First-principles data

Task: estimate the DFT (PBEsol) result for α-cristobalite SiO2 (space group P41212).
Answer: formation energy from the elements -2.88 eV/atom
Experiment gives SiO2 (P41212) a formation enthalpy of -909.5 kJ/mol (α-cristobalite, 298 K).

Q: What does DFT (PBEsol) give for HfNiGe (space group F-43m)?
A: The formation energy from the elements is -0.81 eV/atom.

Q: What does DFT (PBEsol) give for A15 Nb3Sn (space group Pm-3n) (+1.5% biaxial strain in the (001) plane)?
A: The mean density of states in a window of roughly ±0.2 eV centred on E_F is 1.281 states/eV per atom and the mean biaxial stress (tension positive) is 3.489 GPa.

Q: What does DFT (PBEsol) give for D022 NbPd3 (space group I4/mmm)?
A: The mean density of states in a window of roughly ±0.2 eV centred on E_F is 0.464 states/eV per atom, the average v_F is 4.591 10⁵ m/s, the Hill shear modulus is 96.18 GPa, the Hill Young's modulus E_H is 253.1 GPa, the elastic constant C11 is 310.0 GPa and the elastic constant C12 is 200.3 GPa.

Q: What does GLLB-SC give for calcium carbodiimide (space group #166)?
A: The calculated E_g (direct) is 7.365 eV.

Task: estimate the DFT (PBEsol) result for PbHg₃F₈ (space group #221).
Answer: static dielectric constant 13.4

Q: What does DFT (PBEsol) give for CsCl-type caesium iodide (space group #221)?
A: The incompressibility is 13 GPa.
Measurements on CsI (Pm-3m) find a bulk modulus of 12.9 GPa (CsCl structure, 298 K, from single-crystal elastic constants).

Q: What does SCAN give for NiMoRu₂ (space group #187)?
A: The calculated electronic band gap is 0.00 eV.

Q: What does PET-OMAD-S (machine-learned potential) give for zircon-type lutetium(III) phosphate (space group #141) (P = 12 GPa)?
A: The incompressibility is 226 GPa.
When LuPO4 (I41/amd) at ambient pressure is measured, the bulk modulus is 169.3 GPa (Hill average of elastic constants measured by Brillouin scattering).

Task: estimate the PET-OMat-S (machine-learned potential) result for Ti₂ZrHfN₄ (space group #123).
Answer: atomic volume 10.9 Å^3/atom

Q: What does DFT (PBEsol) give for elemental rubidium (space group #229)?
A: The mean density of states in a window of roughly ±0.2 eV centred on E_F is 0.892 states/eV per atom, the average v_F is 7.289 10⁵ m/s, the elastic constant C11 is 3.19 GPa, the elastic constant C12 is 2.87 GPa, the elastic constant C44 is 2.24 GPa and the ħω_p (directional average) is 3.814 eV.
When it is measured, the C11 is 2.96 GPa (cubic, single crystal, 170 K), the C12 is 2.5 GPa (cubic, single crystal, 170 K), the C44 is 1.71 GPa (cubic, single crystal, 170 K) and the plasma energy is 3.65 eV (from optical plasma edge, core polarisation neglected).

Q: What does MACE-MPA-0+D3(BJ) (machine-learned potential) give for Zn₂STe (space group #160) (biaxial ε_∥ = +2.25%, (0001) plane)?
A: The atomic volume is 24.4 Å^3/atom.

Task: estimate the PET-OMAD-S (machine-learned potential) result for InKTe₂ (space group #140).
Answer: elastic constant C44 9.00 GPa, Poisson's ratio ν_H in the Hill approximation 0.251, polycrystalline longitudinal sound velocity 2.512 km s⁻¹, transverse wave speed c_T in a polycrystalline solid 1.448 km s⁻¹ and elastic-constant Debye temperature T_D 148.8 K

Task: estimate the DFT (PBEsol) result for NbNaS₂ (space group #194) (uniaxial strain ε = -0.5% along [0001]).
Answer: atomic volume 17.4 Å^3/atom
As measured, unstrained NbNaS2 (P63/mmc) has a volume of 17.81 Å³/atom (diffraction).

Task: estimate the DFT (PBEsol) result for ZnCdSe₂ (space group #156).
Answer: elastic constant C33 104.5 GPa, elastic constant C44 16.93 GPa, Poisson's ratio ν_H in the Hill approximation 0.344, polycrystalline longitudinal sound velocity 3.868 km s⁻¹, transverse wave speed c_T in a polycrystalline solid 1.885 km s⁻¹ and elastic-constant Debye temperature T_D 215.0 K

Q: What does DFT (PBEsol) give for LiBSiO₄ (space group #82) (biaxial ε_∥ = +1.6%, (001) plane) (remark: without LO-TO splitting)?
A: The ω_max(Γ) is 976 1/cm.

Task: estimate the PET-OMAD-S (machine-learned potential) result for chalcopyrite LiGaTe2 (space group I-42d) (at 0.5 GPa).
Answer: elastic constant C44 17.80 GPa, Poisson's ratio ν_H in the Hill approximation 0.320, polycrystalline longitudinal sound velocity 3.154 km s⁻¹, transverse wave speed c_T in a polycrystalline solid 1.624 km s⁻¹ and elastic-constant Debye temperature T_D 176.6 K

Task: estimate the DFT (PBEsol) result for zinc-blende boron monophosphide (space group #216) (uniaxial strain ε = -1% along [111]).
Answer: atomic volume 11.4 Å^3/atom
In experiments on unstrained BP (F-43m), the volume is 11.68 Å³/atom (diffraction).

Q: What does rSCAN give for lime (CaO) (uniaxial strain ε = +3% along [001])?
A: The calculated electronic band gap is 4.15 eV.
Experiment gives unstrained CaO (Fm-3m) a band gap of 7.0 eV.

Task: estimate the PET-OMAD-S (machine-learned potential) result for CaSr₃O₄ (space group #221).
Answer: incompressibility 94 GPa

Task: estimate the DFT (PBEsol) result for half-Heusler lithium zinc arsenide (space group #216) (P = 12 GPa).
Answer: unit cell dimension a 5.613 Å, D_calc 5.531 g/cm³, average nearest-neighbor distance ⟨d_NN⟩ 2.430 Å, minimum first-shell distance around Zn 2.430 Å, maximum first-shell Zn–neighbour separation r_max 2.430 Å and relative change in volume ΔV/V_0 -13.36 %
In experiments on LiZnAs (fluorite, F-43m) at ambient pressure, a = 5.924 Å. In experiments on LiZnAs (zincblende, F-43m) at ambient pressure, the density is 4.58 g/cm³.

Q: What does GW (G₀W₀@PBE) give for zinc-blende aluminium arsenide (space group #216) (uniaxial strain ε = +4.5% along [001])?
A: The calculated electronic band gap is 1.83 eV.
In the lab, unstrained AlAs (F-43m) shows a band gap of 2.2 eV (298 K).

Task: estimate the PET-OMat-S+D3(BJ) (machine-learned potential) result for Mg2PI (space group R-3m) (remark: without LO-TO splitting).
Answer: ω_max(Γ) 312 1/cm

Q: What does DFT (PBEsol) give for zinc-blende ZnS (P = 5 GPa)?
A: The atomic volume is 18.1 Å^3/atom.
In experiments on ZnS (F-43m) at ambient pressure, the volume is 19.84 Å³/atom (diffraction).

Q: What does GW (G₀W₀@LDA) give for Al₃AsSb₂ (space group #156) (uniaxial strain ε = +3% along [0001])?
A: The calculated electronic band gap is 0.70 eV.

Q: What does DFT (PBE) give for InNaSe₂ (space group #166) (biaxial ε_∥ = +3.6%, (0001) plane)?
A: The ΔE vs. the undeformed cell is 17.75 meV atom⁻¹ and the mean biaxial stress (tension positive) is 2.937 GPa.

Task: estimate the PBEsol on HSE06 bands + spin-orbit coupling result for rock-salt strontium monosulfide (space group #225).
Answer: direction-averaged μ_e at room temperature 55.85 cm² V⁻¹ s⁻¹, mean μ_e in the strained plane at room temperature 55.85 cm² V⁻¹ s⁻¹ and 300 K electron mobility, perpendicular to the plane of strain 55.85 cm² V⁻¹ s⁻¹

Q: What does LAK give for BaB₂H₂ (space group #164) (remark: doubtful: it includes the strain energy of another functional's geometry)?
A: The formation energy from the elements is 0.08 eV/atom.

Task: estimate the DFT (PBEsol) result for ZrVWC2 (space group R3m).
Answer: lowest Γ-point phonon frequency excluding acoustic modes (imaginary reported as negative) 118.8 1/cm, e-ph resistivity at room temperature (I ∥ ab) 21.30 μΩ-cm, 300 K lattice-scattering resistivity along c 21.12 μΩ-cm, EPC constant λ 0.363 and electron mean free path at room temperature 7.679 nm

Task: estimate the DFT (PBEsol) result for ZnMgSe₂ (space group #166) (+2% biaxial (0001) strain at constant perpendicular cell length).
Answer: ΔE vs. the undeformed cell 7.537 meV atom⁻¹ and mean biaxial stress (tension positive) 3.260 GPa

Task: estimate the PBE+D3(BJ) result for zinc-blende ZnSe.
Answer: atomic volume 22.6 Å^3/atom
As measured, it has a volume of 22.55 Å³/atom (diffraction).

Q: What does DFT (PBEsol) give for zinc-blende gallium monoarsenide (biaxial ε_∥ = +1.5%, (111) plane)?
A: The lowest Γ-point phonon frequency excluding acoustic modes (imaginary reported as negative) is 257.8 1/cm, the mean κ_lat (T = 300 K) is 32.88 W m⁻¹ K⁻¹, the basal-plane (⊥ c) lattice thermal conductivity at room temperature is 32.27 W m⁻¹ K⁻¹, the κ_ph ∥ c at room temperature is 34.08 W m⁻¹ K⁻¹ and the isotopically pure lattice thermal conductivity κ_pure at room temperature, averaged over x, y and z is 33.52 W m⁻¹ K⁻¹.
Experimentally, unstrained GaAs (F-43m) has a thermal conductivity of 0.46 W/(cm K) (high resistivity) and a thermal conductivity of 46 W/(m K) (typical value).